In experiments on MgCO3 (R-3c), the C33 is 156 GPa (ultrasonic), the C44 is 54.8 GPa (magnesite) and the C66 is 93 GPa (Brillouin scattering). With vdW-DF-cx, we obtain for magnesite (magnesium carbonate) an elastic stiffness c33 of 146 GPa, an elastic stiffness c44 of 55.3 GPa and an elastic stiffness c66 of 89.7 GPa.
With revPBE, we obtain for YVO4 (I41/amd) (remark: the highest of several in any direction) a zone-center LO phonon frequency of 913 cm-1.
With HSE06, we obtain for Rb4Ge(P2S6)2 (C2/c) a calculated minimum direct energy gap of 3.44 eV.
As measured, LuFeO3 (Pnma) has a volume of 10.94 Å³/atom (diffraction). Calculations on o-LuFeO$_{3}$ with r2SCAN yield a volume of 11 A^3/atom.
In experiments on Eu (bcc, Im-3m), the shear modulus is 7.9 GPa (300 K), the Young's modulus is 18.2 GPa and the Poisson's ratio is 0.167. Calculations on cubic europium (Im-3m, #229) with r2SCAN yield an aggregate shear modulus of 9.77 GPa, a tensile modulus (isotropic) of 24.1 GPa and a polycrystalline Poisson's ratio ν of 0.236.
As measured, Sr3Ti2O7 (I4/mmm) has an optical gap of 3.22 eV (taken as an indirect gap, at an unstated temperature, by photocurrent spectroscopy). Calculations on Ruddlesden–Popper Sr3Ti2O7 (I4/mmm) with PBE0 yield a calculated energy band gap of 4.2 eV.
In experiments on LiCoO2 (R-3m), the volume is 8.04 Å³/atom (298 K, diffraction). With PBEsol, we obtain for layered lithium cobalt dioxide (R-3m, #166) a volume of 8 A^3/atom.
Experimentally, Mg2SiO4 (Pnma) has a band gap of 8.7 eV (forsterite, 300 K, normal-incidence specular reflectance). With r²SCAN+rVV10, we obtain for forsterite (Mg2SiO4) (Pnma) a calculated energy band gap of 5.6 eV.
With rVV10, we obtain for monoclinic KInSe$_{2}$ (C2/c, #15) (remark: it relaxed far from the starting structure) an enthalpy of formation of -0.9 eV/atom.
With PBEsol, we obtain for c-trizirconium tetranitride an enthalpy of formation of -1.7 eV/atom.
In experiments on TlAgTe2 (I-4m2), a = 3.92, c = 15.22 Å (298 K). With r²SCAN+rVV10, we obtain for tetragonal TlAgTe$_{2}$ (I-4m2, #119) an a-axis length of 3.516 Å and a lattice constant c of 18.803 Å.
As measured, Ba3Zr2S7 (P42/mnm) has a band gap of 1.28 eV (single crystal, 295 K, photoluminescence peak). With r²SCAN0, we obtain for Ruddlesden-Popper Ba$_{3}$Zr$_{2}$S$_{7}$ (P4$_{2}$/mnm, #136) a calculated minimum direct energy gap of 2.54 eV.